First-principles data

Task: estimate the DFT-r2SCAN result for Ag1 Al3 Sb2 Te2 in No. 115.
Answer: formation enthalpy -0.34 eV/atom

Q: What does TPSSh give for CdI2-type hafnium(IV) selenide (+1% uniaxial strain along [0001], other dimensions held)?
A: The calculated VBM–CBM gap is 1.04 eV.
In experiments on unstrained HfSe2 (P-3m1), the band gap is 1.1 eV.

Task: estimate the MACE-MPA-0 (machine-learned potential) result for GaAl4Sb5 in I-4m2.
Answer: G_VRH 25.35 GPa, VRH Young's modulus 65.56 GPa, elastic stiffness c11 92.40 GPa, elastic stiffness c12 24.80 GPa, elastic stiffness c13 41.56 GPa and elastic stiffness c33 74.81 GPa

Task: estimate the HSE06+BSE result for Ba1 F6 Sn2 in No. 71.
Answer: binding energy Eb of the lowest-energy direct exciton 0.888 eV, E_opt (first bright exciton) 4.199 eV and BSE refractive index at 589 nm 2.011

Q: What does DFT-PBEsol give for LiBTiO4 in I-4?
A: The G_VRH is 39.77 GPa, the VRH Young's modulus is 100.3 GPa, the elastic stiffness c11 is 119.0 GPa, the elastic stiffness c12 is 39.52 GPa and the elastic stiffness c13 is 50.05 GPa.

Q: What does PET-OMat-S (machine-learned potential) give for Pd5 Sn7 in No. 107 (-4.5% uniaxial strain along [100])?
A: The E_strained − E_unstrained is 12.34 meV per atom and the σ (uniaxial, tension positive) is -3.999 GPa.

Q: What does rMS-RPBEl give for Rb2KInBr4 in P2/m?
A: The calculated smallest direct gap is 3.761 eV.

Task: estimate the DFT-HSE06 result for Al2 Cu1 Ru1 in No. 225.
Answer: formation enthalpy -0.53 eV/atom